compound; space group; functional; computed band gap [eV]; observed
tetragonal ZnNb4Zr3; P4/mmm; r2SCAN; 0.00; -
Zr2SnSb3; P-4m2; r2SCAN; 0.00; -
tetragonal LuSbO4; I41/a; DD-r²SCANH with spin-orbit coupling; 5.24; -
hexagonal ordered W0.5Mo0.5Te2; P-6m2; HSE06; 1.10; -
orthorhombic NbBa3Sb2NTe; Pnma; r2SCAN; 0.95; -
tetragonal WCu2Te4; I-42m; r²SCAN+rVV10; 0.77; -
orthorhombic NbTaN2Cl2; Pmm2; r²SCAN+rVV10; 0.00; -
monoclinic MoRb2Cs2O5; C2; an optimally tuned hybrid with spin-orbit coupling; 5.14; -
triclinic Ag4TeSe3S4; P1; PBEsol; 0.69; -
triclinic Sb2O2BrCl; P-1; HSE06; 3.49; -
rhombohedral OsLi4H6; R-3c; r²SCAN+rVV10; 3.15; -
monoclinic VMg2N3; Cc; DD-r²SCANH; 2.87; -
tetragonal TaKN2; I-42d; HSE06; 3.67; TaKN2 (Pbca): band gap 2.5 eV (powder, diffuse reflectance)
Pb2ThSi2O8; R-3m; r²SCAN+rVV10; 4.38; -
monoclinic NaAsS2; Cc; rev-vdW-DF2; 1.43; NaAsS2 (P21/c): band gap 2.23 eV
trigonal GaTeI; P3m1; DD-RSH-CAM with spin-orbit coupling; 1.84; -
cubic K3SbTe4; I-43m; r²SCAN+rVV10; 0.54; -
hexagonal KGe3NbO9; P-6c2; HSE06; 5.14; -
monoclinic Rb3GeS3; C2/m; HSE06; 3.35; -
trigonal NbNaSeS; P3m1; HSE06; 0.92; -
KBaSCl; R3m; HSE06; 3.33; -
stetindite (cerium(IV) silicate); -; HSE06; 3.24; -
orthorhombic PtPd2Se2Br2; Immm; r²SCAN+rVV10; 0.30; -
Hf2Ge2SbTe; P4mm; r2SCAN; 0.00; -
trigonal Zn2SrP2; P-3m1; an optimally tuned hybrid with spin-orbit coupling; 1.50; band gap 1.7 eV (powder, diffuse reflectance)
monoclinic ZrHfLiCsS5; Cm; HSE06; 2.53; -
tetragonal BeLaBO4; I-4; HSE06; 6.83; -
orthorhombic AcPO4; Cmcm; HSE06; 7.07; -
orthorhombic Nb3Ti6LiO20; Cmm2; HSE06; 3.42; -
orthorhombic Al2ZnSiP4; P2221; HSE06 with spin-orbit coupling; 1.99; -
Na5YO4; Immm; DD-r²SCANH with spin-orbit coupling; 5.14; -
trigonal Mo2WSe4S2; P3m1; r²SCAN+D4; 0.60; -